First-principles data

According to vdW-DF-cx, solid hydrogen peroxide (HO) [P41212, No. 92] (at 6 GPa) has a calculated E_g of 4.3 eV.

At the DFT-HSE06 level, RbBe2F5 [C2, No. 5] (+2.25% shear strain between [001] and [010]) shows a calculated E_g of 9.3 eV.

At the DFT (LDA) level, Sc2Cd [Cmcm, No. 63] shows a calculated E_g of 0.0 eV.

According to DFT-r2SCAN, LiBaBi [P63/mmc, No. 194] (on the lattice of LiBaSb) has a calculated E_g of 1.0 eV.

According to AM05, Ba2CaGaO [P4/mmm, No. 123] has a calculated E_g of 0.0 eV.

At the DFT-HSE06 level, BaPt3P [P4mm, No. 99] (remark: doubtful: it relaxed to a cell whose proportions differ from the given one's by over 8%) shows a calculated E_g of 0.0 eV.

According to DFT-HSE06, Rh5Ni [P4/mmm, No. 123] (-2% uniaxial strain along [001]) has a calculated E_g of 0.0 eV.

According to optB88-vdW, Ti4SbN2S [P-6m2, No. 187] (on the lattice of Ti4AsN2S) has a calculated E_g of 0.0 eV.

Experiment gives Ta3Si (Pm-3n) a band gap of 0 eV (A15, a metal, no gap). At the DFT-HSE06 level, A15 Ta3Si [Pm-3n] shows a calculated E_g of 0.0 eV.

According to HSEsol+SOC, SrPt3Tl2 [P6/mmm, No. 191] has a calculated E_g of 0.0 eV.

In experiments on CdS (phase not stated), the band gap is 2.4 eV (bulk crystal). According to evGW@r²SCAN, CdS [P3221, No. 154] has a calculated E_g of 2.0 eV.

According to QSGW, Cl [P21/c] has a calculated E_g of 6.3 eV.

At the DFT-HSE06 level, ErMnFe4 [F-43m, No. 216] shows a calculated E_g of 0.0 eV.

According to WC, Pd3Ge2 [P-3m1, No. 164] has a calculated E_g of 0.0 eV.

In experiments on SiP (Cmc21), the band gap is 1.71 eV. At the mTASK level, SiP [P63mc, No. 186] shows a calculated E_g of 0.0 eV.

At the DFT-r2SCAN level, BaLaS2F [P4/nmm, No. 129] shows a calculated E_g of 0.9 eV.